At the SevenNet-0 (machine-learned potential) level, cubic Ba2NaRuO6 [Fm-3m] shows a B0 of 77 GPa.
According to PBEsol, löllingite-type RuAs2 (at 16 GPa) has a length of lattice vector a of 5.317 angstrom, a cell parameter along the b axis of 6.034 angstrom, a cell length c of 2.863 angstrom, a ρ of 9.071 g/cc, a mean NN distance of 2.373 angstrom and a shortest Ru–X distance (X in the first shell) of 2.373 angstrom. Experimentally, RuAs2 (Pnnm) has a = 5.41, b = 6.17 Å (on the paper's own axes). Experimentally, RuAs2 (marcasite, Pnnm) at ambient pressure has a density of 8.25 g/cm³ (from X-ray cell).
At the PET-OMat-S (machine-learned potential) level, orthorhombic AlBP2 [Pmn2_1] shows a ΔE relative to the P3m1 configuration of -73.11 meV/atom.
At the LDA level, monoclinic Cu2PbO2 [C2/c] (-2.25% biaxial strain in the (010) plane) shows a volume per atom of 13.9 Å³/atom. In experiments on unstrained Cu2PbO2 (C2/c), the volume is 15.08 Å³/atom (diffraction).
According to PBE, orthorhombic InCuO [Cmme] has a near-Fermi-level density of states (DOS, window half-width ≈ 0.4 eV) of 0.165 states/eV per atom.
According to PBE+D4, orthorhombic BaBiO2Cl [Cmcm] (+2% biaxial strain in the (001) plane) has an electron band mass of 0.86 m_0.
According to PET-OMat-S (machine-learned potential), monoclinic TiMoGe2Si2 [C2] (+1.2% biaxial strain in the (100) plane) has a strain energy of 4.304 meV/atom and an average in-plane stress (tensile positive) of 3.885 GPa.
According to GW (G0W0@PBEsol), zinc-blende ZnS (+0.5% biaxial strain in the (001) plane) has a theoretical Eg of 3.29 eV. Experimentally, unstrained ZnS (zincblende, F-43m) has a band gap of 3.66 eV (300 K, direct).
According to PBEsol, Li2BiNbSe6 [P4/m] (at 1 GPa) has a relative change in volume ΔV/V0 of -1.698 %.
At the Stillinger-Weber (force field) level, orthorhombic HgZn4Se4Te [Imm2] (-1.2% biaxial strain in the (001) plane) shows a strain energy of 2.319 meV/atom and an average in-plane stress (tensile positive) of -1.260 GPa.
At the PBEsol level, trigonal ordered Ga0.5Al0.5As [P3m1] shows a length of lattice vector a of 4.011 angstrom, a cell length c of 6.601 angstrom, a ρ of 4.452 g/cc, a mean NN distance of 2.460 angstrom, a shortest Ga–X distance (X in the first shell) of 2.464 angstrom and a d_max from Ga to its first coordination shell of 2.471 angstrom.
According to PBEsol, tetragonal Sr2Pb2ZrSnTi2O12 [I4mm] (-2% biaxial strain in the (110) plane) has a volume per atom of 12.7 Å³/atom.